compound & symmetry & system & method & remark & result & expt. \\
\hline
Mn$_{3}$Cu$_{3}$ZnAl$_{5}$ & P4mm & uniaxial strain ∥ [100]: -1.6% & PBEsol & - & average DOS within approximately ±0.4 eV of the Fermi level 0.433 states/eV per atom; spin polarisation of the electronic states near the Fermi level -17.74 %; largest on-site spin moment 2.332 μB; E$_{strained}$ − E$_{unstrained}$ 1.527 meV atom⁻¹; uniaxial tensile stress (negative in compression) -2.340 GPa & - \\
ordered Ga$_{0.8}$Al$_{0.2}$As$_{0.2}$P$_{0.2}$Sb$_{0.6}$ & Cm & uniaxial strain ∥ [001]: +1.5% & PBE & - & E$_{strained}$ − E$_{unstrained}$ 1.837 meV atom⁻¹; uniaxial tensile stress (negative in compression) 1.488 GPa & - \\
Na$_{4}$Cd$_{2}$CS$_{2}$ & P4/mmm & - & PET-OMat-S (machine-learned potential) & without LO-TO splitting & highest optical phonon frequency at Γ 301 cm^-1 & - \\
Sr$_{2}$CoTeO$_{6}$ & I4/m & - & PBEsol & - & V/N 12.4 Å3/atom & - \\
wurtzite CdSe & P6$_{3}$mc & at 6 GPa & r2SCAN0 & - & calculated electronic band gap 2.92 eV & CdSe (hexagonal, P63mc) at ambient pressure: band gap 1.7 eV \\
InGaAlP$_{3}$ & P3m1 & - & BLYP & - & m$_{h}$* (harmonic average over directions) 0.195 m0 & - \\
diamond cubic Sn & - & - & PBEsol & - & V/N 34.9 Å3/atom & volume 34.19 Å³/atom (diffraction) \\
Li$_{5}$SbO$_{5}$ & C2/m & uniaxial strain ∥ [001]: -3% & GLLB-SC & doubtful & m$_{h}$* (harmonic average over directions) 1.387 m0 & - \\
FePtNi$_{6}$ & Cmcm & - & PBEsol & - & cell length a 7.103 Å; b 10.02 Å; cell parameter along the c axis 5.021 Å; density 11.21 g/cm³; average nearest-neighbour interatomic distance 2.469 Å; minimum first-shell distance around Fe 2.458 Å & - \\
HfTiO4 & Pmc21 & - & LDA & - & formation energy -3.52 eV/atom & HfTiO4 (orthorhombic alpha-PbO2 type, disordered, Pbcn): formation enthalpy -2034 kJ/mol (powder, 298 K, oxide-melt solution calorimetry with tabulated oxide enthalpies) \\
ThBi$_{2}$ & P4/nmm & at 1 GPa & r2SCAN & doubtful & average DOS within approximately ±0.2 eV of the Fermi level 0.376 states/eV per atom & - \\
BaCoWSnO6 & F-43m & - & PBEsol & - & V/N 12.6 Å3/atom & - \\
monoclinic SrHfNi4Si4 (strontium hafnium nickel silicide) & C2/m & - & MACE-MPA-0 (machine-learned potential) & without LO-TO splitting & highest optical phonon frequency at Γ 376 cm^-1 & - \\
PbSi$_{4}$Ge$_{5}$ & Cm & - & PBE & doubtful & average DOS within approximately ±0.2 eV of the Fermi level 0.062 states/eV per atom & - \\
Hf2CN & R-3m & -2% biaxial strain in the (0001) plane & PBEsol & - & strain along the (0001) plane normal 1.254 % & - \\
Ti$_{2}$WAl$_{5}$ & Pmm2 & ε$_{biax}$ = +2% in the (001) plane & PBEsol & - & longest center-to-vertex distance in the Al coordination polyhedron 2.944 Å; strain along the (001) plane normal -2.109 % & - \\